Ga3SbAs2 (space group I-4m2) by PBE+D3 (remark: doubtful: so small a gap may close between the k-points) => theoretical band gap 0.06 eV
Ga8Se5S3 (space group P3m1) by r²SCAN+D3(BJ)-ATM => theoretical band gap 1.60 eV
Li2SbNbO6 (space group R-3) by HSE => theoretical band gap 4.25 eV
K3RbSeTe4 (space group Ima2) by PBE0 => theoretical band gap 1.84 eV
Co4HfZrSi4 (space group C2/m), -3% uniaxial strain parallel to [100] by GGA-PBE => theoretical band gap 0.00 eV
GaAlO3 (space group Cm), -2.4% biaxial strain in the (100) plane by PBE0@PBE => theoretical band gap 6.02 eV [measured: GaAlO3 (alloy, R-3c): band gap = 6.45 eV (film, XPS energy-loss onset)]
InGaS2, two-dimensional (2D) nanosheet, using the InGaSe2 cell parameters by GGA-PBEsol => theoretical band gap 1.19 eV
KLiNb2O6 (space group R3m), R3m ordering, 70% unlike pairs by HSE => theoretical band gap 2.09 eV
Sr2TiSnO6 (space group P4/mmm) by HSEsol => theoretical band gap 4.42 eV
Rb4PCl (space group P-6m2) by r²SCAN => theoretical band gap 0.50 eV
FeB-type titanium monosilicide (space group Pnma), +2.4% shear, axes [010] and [100] by GGA-PBE => theoretical band gap 0.00 eV [measured: unstrained TiSi (Pnma): band gap = 0 eV (metallic, no gap)]
Zr3Se2S4 (space group P-1), (001)-plane biaxial strain: +1%, cell clamped out of plane by PBE+D3(BJ) => theoretical band gap 0.47 eV